Simulation summary

* Al2YLaO6 in P4/mmm: HSE06@PBE computed bandgap energy 4.9 eV
* LiSbSe2 in I41/amd, -1.5% biaxial strain in the (100) plane: HSEsol computed bandgap energy 0.0 eV
* NaCl-type caesium chloride: GW (G₀W₀@PBE) computed bandgap energy 7.6 eV [lab value: CsCl (Pm-3m): band gap = 8.3 eV]
* ordered Ta1.5Nb1.5Ga in Pmm2: DFT (PBE) computed bandgap energy 0.0 eV
* ZrAl4C4 in P-3m1: DFT (PBEsol) computed bandgap energy 0.0 eV
* ordered Sn0.5Si0.5C in P3m1: PW91 computed bandgap energy 0.7 eV
* SnZrPb2O6 in Cm, +2.4% biaxial strain in the (001) plane: LAK computed bandgap energy 3.2 eV
* Pt2AuAg in C2/m, +1.12% shear strain between [100] and [010]: DFT (PBEsol) computed bandgap energy 0.0 eV
* AlScSi in P-6m2: DFT (PBEsol) computed bandgap energy 0.0 eV
* AgSrSi3 in I4mm: LDA+SOC computed bandgap energy 0.0 eV
* Pb4Pt in Ccce, on the lattice of PtSn4: r2SCAN meta-GGA computed bandgap energy 0.0 eV [lab value: unstrained Pb4Pt (tetragonal, related to C16, P4/nbm): band gap = 0 eV (a metal, no gap)]
* Na3PAs2Cl2 in Fmm2, on the lattice of Na3PAs2Br2: PBE+D4 computed bandgap energy 0.7 eV